At the PBEsol level, orthorhombic Tb4GaSbS9 (No. 41) shows a volume of 21 A^3/atom. Experiment gives it a volume of 21.94 Å³/atom (293 K, diffraction).
According to revPBE+D3, cubic Laves phase YFe2 has a volume of 15 A^3/atom.
At the r2SCAN0 level, BeAl2O4 (Pnma) shows a volume of 8 A^3/atom. As measured, BeAl2O4 (Pnma) has a volume of 8.16 Å³/atom (diffraction).
At the HSEsol level, full-Heusler Rh2MnSn shows a volume of 15 A^3/atom. When it is measured, the volume is 15.20 Å³/atom (diffraction).
According to r2SCAN, at 300 K with vibrations, YAG (Y3Al5O12) (Ia-3d) has a volume of 11 A^3/atom. In experiments on it, the volume is 10.80 Å³/atom (293 K, diffraction).
According to PBE, MnP-type PtGe has a volume of 17 A^3/atom. When it is measured, the volume is 16.14 Å³/atom (diffraction).
At the r2SCAN level, chalcopyrite AgGaS2 (No. 122) shows a volume of 22 A^3/atom. Experiment gives it a volume of 21.30 Å³/atom (diffraction).
At the revPBE level, orthorhombic CaTaO2N (No. 26) shows a volume of 13 A^3/atom.